Calculated properties

| Formula | Space group | System | Method | Remark | Calculated band gap [eV] | observed |
|---|---|---|---|---|---|---|
| monoclinic NiPtGeO6 | Cm | - | LDA+U | - | 0.87 | - |
| CaPdAl6 | P4/mmm | -2.4% biaxial strain in the (001) plane | r2SCAN | - | 0.00 | - |
| orthorhombic Hg5S2Se3 | Imm2 | - | PBEsol | - | 0.00 | - |
| tetragonal CdSnAs2 (cadmium tin arsenide) | P-4m2 | (001) biaxial strain, ε∥ = +2.4%, ε⊥ = 0 | HSE06 | - | 0.00 | unstrained CdSnAs2 (chalcopyrite, I-42d): band gap = 0.26 eV (0 K) |
| tetragonal CsLiMnTe2 | I-4m2 | - | PBEsol+U | not the ground state | 1.62 | - |
| orthorhombic CsPbBr3 | Pnma | -0.8% uniaxial strain along [010] | DD-r²SCANH | - | 4.82 | - |
| hexagonal SrCu3Ag2 | P6/mmm | - | HSE06 | - | 0.00 | - |
| B2 RuAl | Pm-3m | -4.5% uniaxial strain along [111], other dimensions held | rev-vdW-DF2 | - | 0.00 | unstrained RuAl (Pm-3m): band gap = 0 eV (metallic, no gap) |
| SnSc4Te7 | P-3m1 | - | PBE0 | - | 1.31 | - |
| K3RbCl4 | Cmmm | - | r²SCAN+D4 | - | 5.76 | - |
| CaSc3 | P-6m2 | - | HSE12s | - | 0.00 | - |
| rhombohedral CsNCO | R3m | - | rSCAN | - | 4.65 | - |
| Ag2CdSnSe4 | I-42m | - | optB86b-vdW | - | 0.00 | - |
| tetragonal BeO (beryllia) | P42/mnm | under biaxial strain of -1.2% in the (001) plane | PBEsol | - | 7.23 | unstrained BeO (wurtzite, P63mc): band gap = 10.6 eV |
| rhombohedral La6MoO12 | R-3 | under an applied pressure of 8 GPa | HSEsol | - | 3.62 | - |
| tetragonal IrPtNi2Si2 | P4mm | - | r²SCAN+SOC | - | 0.00 | - |
| rhombohedral InB3As2Sb2 | R3m | - | HISS | doubtful | 0.45 | - |
| monoclinic Zr3TiSe2Te6 | P2/m | - | LDA | - | 0.00 | - |
| tetragonal BaPt2Al2 | I4/mmm | - | HSE06 | - | 0.00 | - |
| trigonal In2Ga2NSb3 | P3m1 | shear strain of +3.6% between the [11-20] and [0001] directions | LDA | - | 0.00 | - |
| tetragonal YCuAu2 | I4/mmm | constrained to the YPtAu2 lattice | r2SCAN | - | 0.00 | - |
| LaAgPt2Tl2 | Cccm | - | AM05 | - | 0.00 | - |
| corundum-type gallia | - | (10-10) biaxial strain, ε∥ = +3%, ε⊥ = 0 | HSE06 | - | 3.83 | unstrained Ga2O3 (α, corundum, R-3c): band gap = 5.1 eV |
| monoclinic MgCdSn2O6 | Pm | - | HSEsol | - | 2.93 | - |